Computed values

With hybrid DFT (HSE06), we obtain for Ba2ClF7MnNi (P21/m) a theoretical E_g of 4.7 eV.
Calculations on BaCl8NbTl2 (P2/m) with hybrid DFT (HSE06) yield a theoretical E_g of 1.8 eV.
With hybrid DFT (HSE06), we obtain for mückeite (BiCuNiS3) a theoretical E_g of 1.4 eV.
With hybrid DFT (HSE06), we obtain for Ag(C4H4N2)(NO2) (C2/c) a theoretical E_g of 2.9 eV.
Calculations on Cs5H6K (C2/m) with hybrid DFT (HSE06) yield a theoretical E_g of 3.3 eV.
Calculations on CuNpPb2S5 (Cmc21) with hybrid DFT (HSE06) yield a theoretical E_g of 0.5 eV.
With DFT (r2SCAN), we obtain for Sc6Cu5Ag (Cmmm) a theoretical E_g of 0.0 eV.
With DFT (r2SCAN), we obtain for InPd4Sc2Y (R-3m) a theoretical E_g of 0.0 eV.
With hybrid DFT (HSE06), we obtain for Pb2PtF8 (C2/m) a theoretical E_g of 3.4 eV.
With hybrid DFT (HSE06), we obtain for InSe5Zn4 (R3m) a theoretical E_g of 0.0 eV.
Calculations on Ca(ClO4)2·4H2O (P-1) with r2SCAN+rVV10 yield a theoretical E_g of 6.3 eV.
With hybrid DFT (HSE06), we obtain for BaAg2SiS4 (I222) a theoretical E_g of 2.0 eV. Measurements on BaAg2SiS4 (I-42m) find a band gap of 2.32 eV (powder, diffuse reflectance).
With DFT (r2SCAN), we obtain for BBiNa3O7P (P21/m) a theoretical E_g of 4.3 eV.
Calculations on Na3SSe3Ta (R3m) with hybrid DFT (HSE06) yield a theoretical E_g of 3.7 eV.
With hybrid DFT (HSE06), we obtain for C14H12Cl2N2 (P21/c) a theoretical E_g of 2.9 eV.
Calculations on DyEr2Na3S6 (C2/m) with hybrid DFT (HSE06) (remark: 4f levels left out) yield a theoretical E_g of 3.2 eV.
Calculations on Mo2N (P63/mmc) with DFT (r2SCAN) yield a theoretical E_g of 0.0 eV. Measurements on Mo2N (phase not stated) find a band gap of 0 eV (a metal, no gap).
With hybrid DFT (HSE06), we obtain for ordered Ta0.5Nb0.5O2 (C2/m) a theoretical E_g of 0.8 eV.
With hybrid DFT (HSE06), we obtain for Ba2Mn(OH)6 (P21/c) a theoretical E_g of 3.9 eV.
Calculations on CuMn2S2Se2 (F-43m) with hybrid DFT (HSE06) yield a theoretical E_g of 0.0 eV.
With hybrid DFT (HSE06), we obtain for Eu5Cr2O12 (C2/m) a theoretical E_g of 0.5 eV.
With GW (G0W0 from r2SCAN), we obtain for CdZnTeSe (R3m) a theoretical E_g of 1.9 eV.
Calculations on Cu2FeF9 (P-3m1) with hybrid DFT (HSE06) yield a theoretical E_g of 3.1 eV.
With hybrid DFT (HSE06), we obtain for Mg3O24P6Ti4 (P-1) a theoretical E_g of 2.8 eV.
With DFT (r2SCAN), we obtain for O2RbTb (R-3m) (remark: 4f levels left out) a theoretical E_g of 4.0 eV.
Calculations on Fe7O8 (P-1) with hybrid DFT (HSE06) yield a theoretical E_g of 1.4 eV.
Calculations on Bi3O4F (C2/c) with hybrid DFT (HSE06) yield a theoretical E_g of 3.6 eV.
With hybrid DFT (HSE06), we obtain for EuMnFeCmO6 (F-43m) a theoretical E_g of 0.2 eV.
With hybrid DFT (HSE06), we obtain for AsIn (P42/mnm) a theoretical E_g of 0.6 eV. In experiments on AsIn (cubic, F-43m), the band gap is 0.36 eV (300 K).
With hybrid DFT (HSE06), we obtain for Br2HoO2Tb (P4mm) (remark: 4f levels left out) a theoretical E_g of 5.6 eV.
With hybrid DFT (HSE06), we obtain for Ag3Li3P2S8 (P1) a theoretical E_g of 3.3 eV.
With hybrid DFT (HSE06), we obtain for CaNi2P2 (P4/nmm) a theoretical E_g of 0.0 eV.